Computed values

According to r2SCAN meta-GGA, the (010) surface of GeSiO4 (space group Cmmm) (6.1 Å film) has a conduction band minimum below the vacuum level of 5.1 eV. At the MS2 level, a (11-20)-oriented ordered Ge0.75Si0.25 surface (space group R3m, No. 160) (H-passivated thin film, t = 7.9 Å) shows a conduction band minimum below the vacuum level of 3.2 eV. According to DFT-LDA, a (110)-oriented Cd3SeS2 surface (space group Cmc2_1, No. 36) (12.6-Å-thick slab) has a conduction band minimum below the vacuum level of 4.7 eV. At the DFT-LDA level, a (110)-oriented zinc blende ZnS surface (space group F-43m, No. 216) (9.6-Å-thick slab) shows a conduction band minimum below the vacuum level of 4.1 eV. In the lab, the (110) surface of ZnS (F-43m) shows an electron affinity of 3.8 eV ((110) face, photoemission ionisation energy minus band gap). At the DFT (PBE) level, a (10-10)-oriented cinnabar-type mercury(II) telluride surface (9.6-Å-thick slab) shows a conduction band minimum below the vacuum level of 4.2 eV. Experiment gives HgTe (F-43m) an electron affinity of 5.5 eV. According to LAK, a sheet of InSb3Se3Te3 (remark: doubtful) has a conduction band minimum below the vacuum level of 4.6 eV. At the DFT-LDA level, a (100)-oriented ordered Ga0.4Al0.6As0.2Sb0.8 surface (space group Imm2, No. 44) (4.3-Å-thick slab) shows a conduction band minimum below the vacuum level of 4.2 eV. At the DFT (PBEsol) level, a (11-20)-oriented ordered Mg0.2Cd0.8Se0.6Te0.4 surface (space group R3m, No. 160) (6.6-Å-thick slab) shows a conduction band minimum below the vacuum level of 3.9 eV.